Simulation summary

Task: estimate the r²SCAN+D3(BJ)-ATM result for AgAlTe2 (Amm2).
Answer: E_f -0.16 eV per atom

Task: estimate the CHGNet 0.3.0 (machine-learned potential) result for NiAlF5 (C2/m) (+0.8% biaxial strain in the (001) plane).
Answer: volume 11.9 A^3/atom

Q: What does GGA-PBEsol give for rock-salt SnAs?
A: The elastic modulus C44 is 23.34 GPa.

Q: What does GGA-PBE give for PtNiGeSi (Pm)?
A: The density of states within about 0.2 eV of the Fermi energy is 0.269 states/eV per atom.

Task: estimate the GGA-PBE result for LaAgGe2O6 (P4/mmm) (P = 8 GPa) (remark: doubtful: the gap is so narrow that the bands may be crossed or inverted).
Answer: calculated lowest direct band-gap energy E_dir 1.223 eV

Task: estimate the CHGNet 0.3.0 (machine-learned potential) result for cubic KNbO3 (under biaxial strain of +0.75% in the (001) plane).
Answer: ΔE vs. the undeformed cell 1.781 meV atom⁻¹ and average in-plane stress (tensile positive) 2.740 GPa

In experiments on MnTiO3 (R-3), the volume is 10.89 Å³/atom (diffraction).
Task: estimate the SevenNet-l3i5 (machine-learned potential) result for LiNbO3-type MnTiO3.
Answer: volume 11.1 A^3/atom

Q: What does optB88-vdW give for LiLu4InS8 (F-43m)?
A: The volume is 24.0 A^3/atom.

Q: What does GGA-PBEsol give for YScInN3 (Imm2) (-1.6% biaxial strain in the (001) plane)?
A: The calculated energy gap is 1.00 eV.

Q: What does PET-MAD-S 1.6 (machine-learned potential) give for zinc-blende Si0.5Ge0.5 (under biaxial strain of +0.8% in the (001) plane)?
A: The volume is 21.6 A^3/atom.

Task: estimate the SevenNet-l3i5 (machine-learned potential) result for ordered Cd0.4Zn0.6O (Imm2).
Answer: volume 14.1 A^3/atom

Task: estimate the GGA-PBE result for beta-CoAl (under biaxial strain of -1% in the (001) plane) (remark: without LO-TO splitting).
Answer: maximum zone-center phonon frequency (no LO-TO splitting) 335 cm^-1